{"compound": "GaAlO3", "space_group": "R3m, no. 160", "expt.": "GaAlO3 (alloy, R-3c): band gap = 6.45 eV (film, XPS energy-loss onset)", "method": "GW (G₀W₀@PBE)", "calculated band gap Eg [eV]": 5.05}
{"compound": "zinc-blende indium bismuthide", "system": "-0.8% equibiaxial strain in (110)", "method": "r2SCAN meta-GGA", "calculated band gap Eg [eV]": 0.00}
{"compound": "SnGeSeTe", "system": "sheet, uniaxially strained by +3% along a shortest lattice vector, transverse dimensions unchanged", "method": "DFT-LDA", "calculated band gap Eg [eV]": 0.84}
{"compound": "cubic barium titanate", "system": "uniaxially strained by +1% along [001]", "expt.": "unstrained BaTiO3 (Pm-3m): band gap = 3.41 eV (thermal gap from high-temperature equilibrium conductivity (above 600 C), conductivity minimum vs PO2)", "method": "GGA-PBEsol", "calculated band gap Eg [eV]": 1.70}
{"compound": "ScGe2SbS5", "space_group": "P3m1, no. 156", "method": "DFT-LDA", "calculated band gap Eg [eV]": 0.55}
{"compound": "niobium arsenide (NbAs)", "space_group": "I4_1md, no. 109", "expt.": "band gap = 0 eV (a metal, no gap)", "method": "TPSS", "calculated band gap Eg [eV]": 0.00}
{"compound": "Pb2Si3C5", "space_group": "Cm, no. 8", "method": "PBE0@PBE", "calculated band gap Eg [eV]": 2.20}
{"compound": "PtAgCuAl", "space_group": "Pmmm, no. 47", "system": "-1% equibiaxial strain in (001)", "method": "GGA-PBE", "calculated band gap Eg [eV]": 0.00}
{"compound": "β-germanium nitride", "space_group": "P6_3/m, no. 176", "system": "uniaxially strained by +2.4% along [1-100]", "method": "HSE06@PBE", "calculated band gap Eg [eV]": 3.46}
{"compound": "CuAl2-type chromium diantimonide", "space_group": "I4/mcm, no. 140", "system": "ISPIN = 1", "expt.": "CrSb2 (orthorhombic marcasite, Pnnm): band gap = 0.14 eV (electrical resistivity)", "method": "DFT-LDA", "calculated band gap Eg [eV]": 0.00}
{"compound": "β-tungsten diphosphide", "system": "applied [100]–[010] shear of +3.38%", "expt.": "unstrained WP2 (Cmc21): band gap = 0 eV (a metal, no gap)", "method": "GGA-PBEsol", "calculated band gap Eg [eV]": 0.00}
{"compound": "Al3InP4", "space_group": "P-43m, no. 215", "system": "+1% equibiaxial strain in (001)", "method": "B3LYP", "calculated band gap Eg [eV]": 3.03}